{"formula": "monoclinic LaKGeS₄", "sg": "P2₁", "xc": "HSE06", "theoretical smallest direct gap [eV]": 3.51, "experiment": "band gap 3.4 eV (monoclinic)"}
{"formula": "rhombohedral ZnLi₄As₂", "sg": "R3m", "xc": "HSE06", "theoretical smallest direct gap [eV]": 1.27}
{"formula": "tetragonal CuPH₂", "sg": "P4₂22", "xc": "r2SCAN+rVV10", "theoretical smallest direct gap [eV]": 0.92}
{"formula": "triclinic NaNbSi₂O₇·3H₂O", "sg": "P1", "xc": "HSE06", "theoretical smallest direct gap [eV]": 5.38}
{"formula": "cubic FeN (iron mononitride)", "sg": "F4̄3m", "xc": "HSE06", "theoretical smallest direct gap [eV]": 2.44, "ρ_calc [g/cm3]": 5.11}
{"formula": "PbCl2-type ThS2", "sg": "Pnma", "xc": "r²SCAN", "theoretical smallest direct gap [eV]": 1.42}
{"formula": "BaSrO2", "sg": "P63/mmc", "xc": "HSE06", "theoretical smallest direct gap [eV]": 4.37, "ρ_calc [g/cm3]": 5.71, "energy relative to competing phases [meV/atom]": 20}
{"formula": "triclinic NaTaSi₂O₇·3H₂O", "sg": "P1", "xc": "HSE06", "theoretical smallest direct gap [eV]": 6.04, "theoretical Eg^SOC [eV]": 5.96}
{"formula": "rhombohedral GeSb₂Se₄", "sg": "R3̄m", "xc": "HSE06", "theoretical smallest direct gap [eV]": 0.52}
{"formula": "triclinic InHg₃Se₄Br", "sg": "P1", "xc": "r2SCAN+rVV10", "theoretical smallest direct gap [eV]": 0.82}
{"formula": "monoclinic Na₂CaSiO₄ (sodium calcium orthosilicate)", "sg": "Pc", "xc": "PBEsol", "theoretical smallest direct gap [eV]": 3.69}
{"formula": "orthorhombic BaCsF₃", "sg": "Cmcm", "xc": "HSE06", "theoretical smallest direct gap [eV]": 7.96}
{"formula": "cubic NeCs₂PdI₆", "sg": "Fm3̄m", "xc": "HSE06", "theoretical smallest direct gap [eV]": 1.01}
{"formula": "CaInSbTe", "sg": "P3m1", "xc": "HSE06", "theoretical smallest direct gap [eV]": 1.12}
{"formula": "rhombohedral CaMnO₃ (calcium manganese oxide)", "sg": "R3̄c", "xc": "r²SCAN", "theoretical smallest direct gap [eV]": 1.47, "experiment": "CaMnO3 (Pnma): band gap 1.55 eV (onset of optical conductivity)"}
{"formula": "NaZrNSe", "sg": "Pmmn", "xc": "HSE06", "theoretical smallest direct gap [eV]": 2.04}
{"formula": "orthorhombic AuK₅O₂I₂", "sg": "Pbam", "xc": "r²SCAN", "theoretical smallest direct gap [eV]": 2.51}
{"formula": "Rb2Na2BaP2", "sg": "R-3m", "xc": "HSE06", "theoretical smallest direct gap [eV]": 0.70}
{"formula": "RbHgF3", "sg": "P21/m", "xc": "HSE06", "theoretical smallest direct gap [eV]": 4.12}
{"formula": "beta-gallium monoselenide", "xc": "HSE06", "theoretical smallest direct gap [eV]": 1.88, "experiment": "smallest direct gap 1.97 eV (powder, diffuse reflectance)"}
{"formula": "triclinic Ga₂GeO₅", "sg": "P1̄", "xc": "r²SCAN", "theoretical smallest direct gap [eV]": 3.53}
{"formula": "triclinic SnGa₂BaSe₆", "sg": "P1", "xc": "HSE06", "theoretical smallest direct gap [eV]": 2.52, "experiment": "SnGa2BaSe6 (trigonal, R3): band gap 1.95 eV"}
{"formula": "orthorhombic W₃Ca₂Rb₂O₁₂", "sg": "P2₁2₁2₁", "xc": "HSE06", "theoretical smallest direct gap [eV]": 6.41}
{"formula": "PtSiS", "sg": "Pbca", "xc": "r²SCAN", "theoretical smallest direct gap [eV]": 1.50}
{"formula": "orthorhombic Cd₂CuCsSe₃", "sg": "Ama2", "xc": "HSE06", "theoretical smallest direct gap [eV]": 0.74}
{"formula": "monoclinic BiTlO₂", "sg": "P2", "xc": "HSE06", "theoretical smallest direct gap [eV]": 2.40, "ρ_calc [g/cm3]": 8.69, "energy relative to competing phases [meV/atom]": 36}
{"formula": "Eu2CuO4", "sg": "I4/mmm", "xc": "r²SCAN", "theoretical smallest direct gap [eV]": 0.43}
{"formula": "trigonal W₂ScCsO₈", "sg": "P3̄m1", "xc": "HSE06", "theoretical smallest direct gap [eV]": 5.84}
{"formula": "B2O3", "sg": "Fdd2", "xc": "HSE06", "theoretical smallest direct gap [eV]": 7.71}
{"formula": "rhombohedral NOF₃ (trifluoroamine oxide)", "sg": "R3m", "xc": "HSE06", "theoretical smallest direct gap [eV]": 8.02}
{"formula": "tetragonal AgRbTe", "sg": "P4/nmm", "xc": "HSE06+D3", "theoretical smallest direct gap [eV]": 1.76, "ρ_calc [g/cm3]": 5.87, "energy relative to competing phases [meV/atom]": 9}
{"formula": "Na2Nb2O5F2", "sg": "I41md", "xc": "HSE06", "theoretical smallest direct gap [eV]": 4.90}